First-principles data

According to HSE12, CoCu2Ni2 (I4mm, No. 107) has a calculated bandgap energy of 0.00 eV.
At the r²SCAN level, Ag2NiPbO4 (P2/m) (remark: not the ground state) shows a density of 8.085 g/cm^3, a ⟨d_NN⟩ of 2.076 Å, a unit-cell parameter a of 5.453 Å, a b lattice parameter of 3.257 Å, a c of 6.593 Å and a β (conventional cell) of 106.9 degrees.
According to DFT-LDA, CrS (P63/mmc, No. 194) (-1.2% (0001) biaxial strain) has an average volume per atom of 12.0 A^3/atom. In experiments on unstrained CrS (P63/mmc), the volume is 14.81 Å³/atom (diffraction).
At the optB88-vdW level, BaBiF6 (R-3m) shows an average volume per atom of 16.5 A^3/atom.
According to HSE, C (C2/m) has an average volume per atom of 6.0 A^3/atom. In the lab, C (Fd-3m) shows a volume of 5.67 Å³/atom (293 K, diffraction).
At the GFN1-xTB (tight binding) level, Sn4CSi3 (Amm2, No. 38) (-1% (001) biaxial strain) shows an average volume per atom of 23.2 A^3/atom.
At the PET-OMat-S (machine-learned potential) level, Ti4Ir3 (R-3, No. 148) (remark: without LO-TO splitting) shows a highest optical phonon frequency at Γ of 277 cm⁻¹.
At the GGA-PBEsol level, Y2Ga2Ge2N (I4/mmm, No. 139) (P = 5 GPa) shows a near-Fermi-level density of states (DOS, window half-width ≈ 0.2 eV) of 0.415 states/eV per atom.
According to MS0, AgAl2AsSe2 (I-4m2, No. 119) has a calculated E_g^dir of 1.436 eV.
At the vdW-DF3-opt1 level, Ge2SeTe (Pmn21, No. 31) shows a directionally averaged hole effective mass (harmonic mean) of 0.227 m_e.
At the EAM (force field) level, TiAlMo5 (Fmm2) (at 3 GPa) shows an average volume per atom of 15.9 A^3/atom.
At the r²SCAN level, HfCr2N (Immm) shows a formation energy from the elements of -0.36 eV/atom.